Calculated properties

Within HSE06, CaAl$_{2}$Se$_{4}$ in I$\bar{4}$2m is found to have a calculated smallest direct gap of 2.958 eV.

Within MS1, B2 LaIn is found to have a density of states within about 0.4 eV of the Fermi level of 0.668 states/eV per atom.

Measurements on unstrained CuInS2 (I-42d) find a highest zone-centre phonon of 328 cm⁻¹ (infrared spectroscopy). CuAu-type CuInS$_{2}$ ((100) in-plane biaxial strain of +3%) was studied in PBEsol (remark: without LO-TO splitting), where its highest zone-center phonon frequency equals 290 cm-1.

Within r2SCAN, Cs$_{2}$TlInO$_{4}$ in P2/m is found to have a mean distance from Cs to its 6 nearest neighbours of 3.008 Å.

CaZrPbO$_{5}$ in P$\bar{1}$ (+2.4% axial strain along [100] at fixed cross-section) was studied in PBEsol, where its lowest optical phonon at the zone centre (negative if imaginary) equals 55.91 cm⁻¹, its mean electronic relative permittivity equals 5.474 and its long-wavelength refractive index (mean over directions) equals 2.340.

TiAuZn in P4mm was studied in HSE06, where its formation energy equals -0.31 eV/atom.

TiPt$_{2}$Al in Fm$\bar{3}$m was studied in mBEEF, where its formation energy equals -1.11 eV/atom.

Within PBEsol, La2Zn3Al in Cm (on the lattice of Y2Zn3Al) is found to have a density of states within about 0.2 eV of the Fermi level of 0.662 states/eV per atom, a Drude plasma energy (mean over directions) of 3.541 eV and a resistivity times mean free path, ρλ (mean over directions) of 15.96 10⁻¹⁶ Ω m².

SrSe$_{3}$ in P$\bar{4}$2$_{1}$m was studied in HSE06, where its volume equals 26.2 Å³/atom.

AgBiSTe in R3m was studied in DD-RSH-CAM, where its calculated smallest direct gap equals 1.598 eV.

Cu$_{2}$InBSe$_{4}$ in I$\bar{4}$ was studied in PBEsol, where its formation energy equals -0.24 eV/atom.

Measurements on ZnCd5O6 (alloy, Fm-3m) find a band gap of 1.09 eV (film, ARPES). Within HSE06, ZnCd$_{5}$O$_{6}$ in P31m is found to have a calculated band gap of 1.24 eV.

Within HSE06, SrCa2Tl2As4 in C2/m is found to have a calculated smallest direct gap of 0.608 eV.

Ba$_{3}$Sr$_{2}$SnS$_{6}$ in C2 was studied in r2SCAN, where its mean distance from the Sr site to its 6 nearest neighbours equals 3.055 Å.

ZrNiSi in I4/mmm was studied in PBEsol, where its phonon-limited resistivity at 300 K equals 21.6 μΩ cm.

Within PBEsol, Mg2Hg2S3Se in R3m (-1% biaxial strain in the (11-20) plane) is found to have a volume of 24.5 Å³/atom.